Calculations on SrCaTe2 (No. 166) with GGA-PBEsol yield a calculated smallest direct gap of 2.345 eV.
Calculations on Zr4SiC2P (No. 187) with HSE yield an energy of formation of -1.1 eV per atom.
With HSE, we obtain for vanadium(IV) oxide(R) (at 10 GPa) a volume of 9 Å³ per atom. Experimentally, VO2 (P42/mnm) at ambient pressure has a volume of 9.77 Å³/atom (diffraction).
Calculations on Zr3TiSe2Te6 (P2/m) (-1% biaxial strain in the (001) plane) with mBEEF yield a density of states within about 0.4 eV of the Fermi level of 0.293 states/eV per atom.
With r²SCAN, we obtain for HfTiOS (No. 186) an energy of formation of -1.9 eV per atom.
Calculations on 6H-ZnS (P63mc) (at 4.5 GPa) with r²SCAN yield a volume of 19 Å³ per atom. Measurements on ZnS (10-layer polytype, P63mc) at ambient pressure find a volume of 19.76 Å³/atom (diffraction).
With PBEsol on HSE06 bands + spin-orbit coupling, we obtain for LT-TiPtGe (at 15 GPa) a hole mobility at 300 K (mean over directions) of 95.14 cm²/(V s).
Calculations on In2Ga2As3Sb (No. 156) ((0001)-plane biaxial strain: +1%, cell clamped out of plane) with PET-OMat-S (machine-learned potential) (remark: without LO-TO splitting) yield a top optical phonon of 230 cm⁻¹.
With LDA, we obtain for BaSiTeO6 (No. 188) (remark: doubtful: it includes the strain energy of another functional's geometry) an energy of formation of -2.5 eV per atom.
Calculations on Nb4Ru (No. 69) with r²SCAN yield a density of states within about 0.2 eV of the Fermi level of 1.056 states/eV per atom.
With r²SCAN, we obtain for CaZnW2O8 (I-4) an energy of formation of -2.4 eV per atom.
With GGA-PBEsol, we obtain for TaVTi4Ga2 (No. 139) (under biaxial strain of +1% in the (001) plane) a density of states within about 0.2 eV of the Fermi level of 1.256 states/eV per atom, a spin polarisation near the Fermi level of -12.31 %, a largest spin moment on one atom of 0.883 μB, an energy relative to the unstrained cell of 0.741 meV/atom and a mean in-plane stress, positive in tension of 0.861 GPa.